| Formula | Symmetry | Method | Result | expt. |
|---|---|---|---|---|
| InAlCdO<sub>4</sub> | #74 | DFT (LDA) | ΔH<sub>mix</sub> relative to CdIn<sub>2</sub>O<sub>4</sub> (Fd-3m) and CdAl<sub>2</sub>O<sub>4</sub> (Fd-3m) 32.24 meV atom⁻¹ | - |
| demicheleite-(I) (bismuth sulfoiodide) | - | r2SCAN+D3(BJ) | formation energy -0.65 eV/atom | formation enthalpy = -121.2 kJ/mol (powder, 298 K, EMF with an ionic-liquid electrolyte) |